Compound; Space group; System; Method; Result; expt.
ordered GeS₀.₅Se₀.₅; #31; -0.5% biaxial strain in the (010) plane; GLLB-SC; hole mass (harmonic mean over directions) 0.302 m_e; -
ordered Hf₀.₅Zr₀.₅O₂; #88; +1.5% uniaxial strain along [001]; SevenNet-l3i5 (machine-learned potential); volume 12 Å³/atom; -
AgInAsI; #160; -4.5% biaxial strain in the (11-20) plane; SevenNet-l3i5 (machine-learned potential); "energy relative to the unstrained cell 23.58 meV/atom; mean in-plane stress, positive in tension -2.487 GPa"; -
titanium manganese oxide Ti₉MnO₂₀; #12; -; r2SCAN; net moment 0.1 μB/atom; -
CoAgGaSb; Pmn21; -; PBE; energy of formation 0.1 eV/atom; -
ordered MgS₀.₅Se₀.₅; #156; -; PBEsol0; calculated band gap 4.4 eV; -
InGaAl2O6; R3; +2.4% uniaxial strain along [0001]; PBEsol; "energy relative to the unstrained cell 4.579 meV/atom; uniaxial stress, positive in tension 6.638 GPa"; -
aluminum vanadium oxide AlVO₄; #88; -; B3LYP; calculated smallest direct gap 3.776 eV; -
10H-ZnS; -; at 4.5 GPa; PBE; volume 19 Å³/atom; ZnS (10-layer polytype, P63mc) at ambient pressure: volume = 19.76 Å³/atom (diffraction)
hexagonal ZnTe; #186; -; PBEsol+D3(BJ); "shear modulus (Hill average) 20.90 GPa; Young's modulus (Hill average) 56.04 GPa; elastic constant C11 90.25 GPa; elastic constant C12 48.28 GPa; elastic constant C13 37.39 GPa"; "ZnTe (F-43m): shear modulus = 23.4 GPa; ZnTe (zincblende, F-43m): Young's modulus = 64 GPa (isotropic polycrystal average)"
CdZnS2; P-4m2; -; SevenNet-0 (machine-learned potential); volume 23 Å³/atom; -
tantalum vanadium nitride TaVN₂; #174; +1.5% uniaxial strain along [1-100]; PBEsol; "density of states within about 0.4 eV of the Fermi level 0.313 states/eV per atom; energy relative to the unstrained cell 2.675 meV/atom; uniaxial stress, positive in tension 5.878 GPa"; -